DFT results

tetragonal tungsten germanide (WGe2) (I4/mmm), +0.5% biaxial strain in the (100) plane by GGA-PBE => electronic density of states near the Fermi level (within about 0.2 eV) 0.306 states/eV per atom, average band velocity magnitude at E_F 4.625 10⁵ m/s, elastic strain energy 0.821 meV atom⁻¹, half-trace of the in-plane stress tensor (compression negative) 1.709 GPa
rhombohedral ordered Zn0.5Cd0.5SnO3 (R3), at 10 GPa by GGA-PBEsol => a 5.350 Å, c-axis lattice parameter 13.89 Å, ρ_calc 7.396 g/cm^3, ⟨d_NN⟩ 2.030 Å
monoclinic Pd-Au-Cu-Sn compound PdAu4Cu3Sn4 (C2/m) by LDA => mean atomic volume 17.4 A^3/atom
orthorhombic tantalum oxide (Ta2O5) (Pmmn), +2.25% biaxial strain in the (010) plane by GGA-PBE => a 3.957 Å, unit-cell parameter b 12.89 Å, c-axis lattice parameter 3.993 Å, ρ_calc 7.205 g/cm^3, ⟨d_NN⟩ 1.908 Å, smallest first-neighbour distance of tantalum 1.840 Å; vs observed: unstrained Ta2O5 (phase not stated): density = 8.2 g/cm³ (given as specific gravity)
tetragonal bismuth nickel oxide (BiNiO3) (P4mm) by GGA-PBE => mean atomic volume 11.8 A^3/atom
SnSiO4 (Pmma) by rigid-ion Morse (force field) (remark: without LO-TO splitting) => highest phonon wavenumber at q = 0 (without LO–TO splitting) 1031 cm-1
diamond-cubic Ge (Fd-3m) by PET-MAD-S 1.6 (machine-learned potential) => mean atomic volume 23.0 A^3/atom; vs observed: volume = 22.64 Å³/atom (298 K, diffraction)
trigonal titanium molybdenum nitride (TiMoN2) (P-3m1), +3% uniaxial strain along [1-100] by PW91 => electronic density of states near the Fermi level (within about 0.2 eV) 0.338 states/eV per atom, average band velocity magnitude at E_F 3.247 10⁵ m/s